Calculated properties

1. intermetallic Pt5Zn (Cmmm): PBEsol lowest zone-center optical phonon frequency (negative if imaginary) 95.16 cm⁻¹
2. niobium iridium silicide NbIrSi (F-43m): PBEsol bulk modulus B0 221 GPa
3. lutetium copper silicide LuCuSi (P63/mmc): r²SCAN+SOC formation energy per atom -0.69 eV/atom
4. PbSi2Ge3 (Imm2), on the lattice of SnSi2Ge3: r²SCAN electronic density of states near the Fermi level (within about 0.2 eV) 0.025 states/eV per atom
5. PbSiO4 (P2221): HSE06 formation energy per atom -1.64 eV/atom
6. Ba4PoTe3 (Pm-3m): r²SCAN+D3(BJ) lowest zone-center optical phonon frequency (negative if imaginary) 37.90 cm⁻¹, mean electronic dielectric constant ε∞ 5.539, static refractive index n(0) averaged over directions 2.353, optical birefringence (extraordinary minus ordinary) 0.000
7. V2W2CN (I-4m2): PBEsol electron-phonon resistivity at 300 K 24.4 μΩ·cm
8. potassium zinc sulfide K2ZnS2 (Ibam): HSE06 calculated minimum direct band gap 3.738 eV [expt.: band gap 3.9 eV (powder, diffuse reflectance)]